| Compound | Symmetry | Case | Theory | Remark | Result | experiment |
|---|---|---|---|---|---|---|
| orthorhombic IrPdGe<sub>2</sub> | Pmn2<sub>1</sub> | - | r2SCAN+SOC | - | N(E) within ~0.4 eV of E<sub>F</sub> 0.215 states/eV per atom | - |
| monoclinic Li<sub>2</sub>NbO<sub>3</sub> | C2/m | - | DFT (PBEsol) | - | bulk modulus B 113 GPa | - |
| monoclinic Sr<sub>8</sub>Te<sub>3</sub>SeH<sub>8</sub> | C2/m | - | PET-OMat-S (machine-learned potential) | - | shear modulus (VRH average) 18.29 GPa; VRH Young's modulus 46.81 GPa; max. Γ phonon freq. (computed cell) 948.9 1/cm; excess enthalpy over a mechanical mixture of I4/mmm Sr<sub>2</sub>TeH<sub>2</sub> and I4/mmm Sr<sub>2</sub>SeH<sub>2</sub> 5.710 meV atom⁻¹; ν<sub>H</sub> 0.279; longitudinal wave velocity of the polycrystalline aggregate 3.699 km s⁻¹ | - |
| tetragonal Zn<sub>3</sub>S<sub>2</sub>Se | P-4m2 | bromine substituting for sulfur (site 2 of 2), site fraction 1/16 | r2SCAN meta-GGA | - | calculated widest band gap in the vicinity of the Fermi level 2.066 eV; calculated energy gap between occupied and unoccupied states 0.000 eV | - |
| BaFeRhAs2 | I-4m2 | (100) surface, 7.9 Å film | SevenNet-0 (machine-learned potential) | - | surface formation energy 0.78 J m⁻² | - |
| InHBr | C2/m | - | PET-OMAD-S (machine-learned potential) | doubtful: it relaxed to a cell whose proportions differ from the given one's by over 8% | atomic volume 26.2 Å³/atom | - |
| stannite-type Cu<sub>2</sub>HgSnS<sub>4</sub> | - | cadmium substituting for mercury, site fraction 1/4 | r2SCAN0 | - | calculated widest band gap in the vicinity of the Fermi level 1.575 eV; calculated energy gap between occupied and unoccupied states 1.575 eV | undoped Cu2HgSnS4 (I-42m): optical gap = 0.9 eV (at an unstated temperature) |
| cubic La<sub>6</sub>Sn<sub>2</sub>NO | Fm-3m | gallium substituting for tin, site fraction 1/8 | DFT (PBEsol) | doubtful | substitution energy E<sub>sub</sub> 0.95 eV | - |